Calculated properties

compound  symmetry  system  theory  result  measured
ordered Si$_{0.5}$Ge$_{0.5}$  P-3m1  -  Tersoff (force field)  Hill shear modulus 55.52 GPa; Young's modulus (Voigt–Reuss–Hill average) 137.1 GPa; elastic constant C$_{11}$ 165.4 GPa; elastic constant C$_{12}$ 53.49 GPa; elastic constant C$_{13}$ 40.45 GPa; elastic constant C$_{33}$ 175.9 GPa  -
Pb$_{2}$ZrNbO$_{6}$  P4mm  -  MACE-MPA-0 (machine-learned potential)  Hill shear modulus 22.64 GPa; Young's modulus (Voigt–Reuss–Hill average) 63.44 GPa; ΔE relative to P4/mmm -28.62 meV atom⁻¹  -
Hf2Ti2VN5  R3m  -  SevenNet-0 (machine-learned potential)  Hill shear modulus 84.05 GPa; Young's modulus (Voigt–Reuss–Hill average) 227.3 GPa; elastic constant C$_{11}$ 352.6 GPa; elastic constant C$_{12}$ 188.5 GPa; elastic constant C$_{13}$ 218.9 GPa; elastic constant C$_{33}$ 354.4 GPa  -
γ-TiAl  P4/mmm  -  PET-OMAD-S (machine-learned potential)  Hill shear modulus 62.65 GPa; Young's modulus (Voigt–Reuss–Hill average) 157.2 GPa; elastic constant C$_{11}$ 171.4 GPa; elastic constant C$_{12}$ 59.02 GPa; elastic constant C$_{13}$ 83.63 GPa; elastic constant C$_{33}$ 168.0 GPa  TiAl (L1_0 (gamma), P4/mmm): Young's modulus 174.1 GPa (polycrystal, 298 K, single-phase, composition off-stoichiometric, electropolished, tensile test); TiAl (γ, P4/mmm): shear modulus 70.1 GPa
ZrGeO4  I-4m2  -  PET-OMAD-S (machine-learned potential)  Hill shear modulus 55.61 GPa; Young's modulus (Voigt–Reuss–Hill average) 151.1 GPa; elastic constant C$_{11}$ 299.6 GPa; elastic constant C$_{12}$ 105.1 GPa; elastic constant C$_{13}$ 135.2 GPa; elastic constant C$_{33}$ 251.6 GPa  -
ordered In$_{0.5}$Sc$_{0.5}$N  P3m1  -  MACE-MPA-0 (machine-learned potential)  Hill shear modulus 101.7 GPa; Young's modulus (Voigt–Reuss–Hill average) 254.3 GPa; elastic constant C$_{11}$ 341.5 GPa; elastic constant C$_{12}$ 110.6 GPa; elastic constant C$_{13}$ 79.34 GPa; elastic constant C$_{33}$ 310.5 GPa  -
BaTiO3  Pm-3m  on the lattice of BaPbO3  DFT (PBEsol)  Hill shear modulus 52.25 GPa; Young's modulus (Voigt–Reuss–Hill average) 117.4 GPa; elastic constant C$_{11}$ 86.97 GPa; elastic constant C$_{12}$ 34.53 GPa; elastic constant C$_{44}$ 82.66 GPa  unstrained BaTiO3 (P4mm): Young's modulus 118 GPa (298 K, commercial ceramic); unstrained BaTiO3 (tetragonal, P4mm): shear modulus 67 GPa (polycrystal, 293 K, isotropic average from single-crystal data)
WC-type niobium nitride  -  -  CHGNet 0.3.0 (machine-learned potential)  Hill shear modulus 59.94 GPa; Young's modulus (Voigt–Reuss–Hill average) 170.0 GPa; elastic constant C$_{11}$ 383.6 GPa; elastic constant C$_{12}$ 321.6 GPa; elastic constant C$_{13}$ 277.1 GPa; elastic constant C$_{33}$ 668.2 GPa  NbN (hexagonal epsilon-NbN, P63/mmc): shear modulus 200.5 GPa (ceramic, 300 K, ultrasonic interferometry); NbN (ε, hexagonal, P63/mmc): Young's modulus 483.4 GPa